Calculated properties

ordered AlSb₀.₅As₀.₅ (No. 115), (1,1) superlattice | PBE+D3(BJ) | average electron effective mass 0.14 m0
BaSrZrSnO₆ (No. 25), (2,2) superlattice | TPSS (remark: doubtful) | average electron effective mass 0.41 m0
HfZrGeSiO8 (P2), 2 + 2 superlattice | rSCAN (remark: doubtful) | average electron effective mass 3.05 m0
ordered Ba₀.₅Sr₀.₅CaNCl (No. 160), (1,1) superlattice | r2SCAN+rVV10 | average electron effective mass 0.76 m0
ordered InGa₀.₅Al₀.₅O₃ (No. 146) | WC | average electron effective mass 0.22 m0
Bi2ScFeO6 (R3), 1 + 1 superlattice | DFT (PBE) (remark: doubtful) | average electron effective mass 3.81 m0
HfSnCO (R3m) | DFT (PBEsol) | average electron effective mass 0.87 m0
ordered Mg₀.₅Cd₀.₅Te (No. 115) | DFT (PBEsol) | average electron effective mass 0.12 m0
CsKPtC₂ (No. 10), (1,1) superlattice | DFT (r2SCAN) | average electron effective mass 0.26 m0
LiAsSe₂ (No. 8) | MS2 | average electron effective mass 0.09 m0
CsAuO (No. 63) | DFT (r2SCAN) | average electron effective mass 0.92 m0
Bi₂ScAlO₆ (No. 146), (2,2) superlattice | DFT (PBEsol) | average electron effective mass 0.59 m0
NaAgO (P-42m), 2 + 2 superlattice | DFT (r2SCAN) | average electron effective mass 0.46 m0
ordered Cd₀.₂₅Mg₀.₂₅Zn₀.₅S (No. 156) | DFT (PBEsol) | average electron effective mass 0.17 m0
ordered CaTe₀.₅Se₀.₅ (No. 123), (3,3) superlattice | DFT (PBE) (remark: doubtful) | average electron effective mass 0.33 m0
KTlTeCl₆ (No. 216), (1,1) superlattice | DFT (PBE) | average electron effective mass 0.45 m0
Mg2STe (R3m) | DFT (PBEsol) | average electron effective mass 0.22 m0
H2CaCdO2Cl2 (P3m1), 1 + 1 superlattice | r2SCAN+D3(BJ) | average electron effective mass 0.47 m0
paraelectric LiNbO₃ (No. 167) | DFT (PBE) (remark: doubtful) | average electron effective mass 0.60 m0
ordered W₀.₅Mo₀.₅STe (No. 156) | DFT (LDA) | average electron effective mass 0.48 m0
ordered In₀.₇₅Ga₀.₂₅Se₀.₅S₀.₅ (No. 156) | r2SCAN+D3(BJ) | average electron effective mass 0.15 m0
CsSnIClBr (No. 25), (2,2) superlattice | DFT (PBEsol) | average electron effective mass 0.27 m0
YInN₂ (No. 166) | DFT (LDA) | average electron effective mass 0.20 m0
WSeS (No. 164), (2,2) superlattice | DFT (r2SCAN) | average electron effective mass 0.49 m0
Al₂O₃ (No. 36) | DFT (PBEsol) | average electron effective mass 0.44 m0
CuGaSeS (No. 24), (3,3) superlattice | DFT (PBEsol) (remark: doubtful: the gap is so narrow that the bands may be inverted) | average electron effective mass 0.05 m0
ordered WS₀.₅Se₁.₅ (No. 156) | RPBE | average electron effective mass 0.48 m0
ordered MoSTe₀.₅Se₀.₅ (No. 160), (1,1) superlattice | r2SCAN+rVV10 | average electron effective mass 0.65 m0
ordered HfSn₀.₅Si₀.₅O₄ (No. 2), (1,1) superlattice | PW91 | average electron effective mass 0.46 m0
ordered Rb₀.₅Li₀.₅Se (No. 194) | DFT (PBE) | average electron effective mass 0.65 m0
SrTiO₃ (No. 99) | DFT (PBEsol) | average electron effective mass 0.55 m0; vs experiment: SrTiO3 (Pm-3m): electron mass 1.8 mₑ (roughly, a density-of-states mass, at light doping, below 9 K, from the electronic specific heat, on Nb-doped single crystals)
TiSiO4 (Cmmm) | DFT (r2SCAN) | average electron effective mass 0.89 m0